DFT results

crystal	symmetry	experiment	method	result
AuSe	C2/m	a = 8.363 Å (powder X-ray diffraction, on the paper's own axes)	vdW-DF2	cell parameter a 8.927 Å; b-axis length 3.854 Å; cell length c 6.784 Å; unit cell parameter beta 104.19 °
stephanite (Ag5SbS4)	-	a = 7.873, b = 12.467, c = 8.583 Å (diffraction, on the paper's own axes)	r2SCAN	cell parameter a 7.793 Å; b-axis length 12.394 Å; cell length c 8.803 Å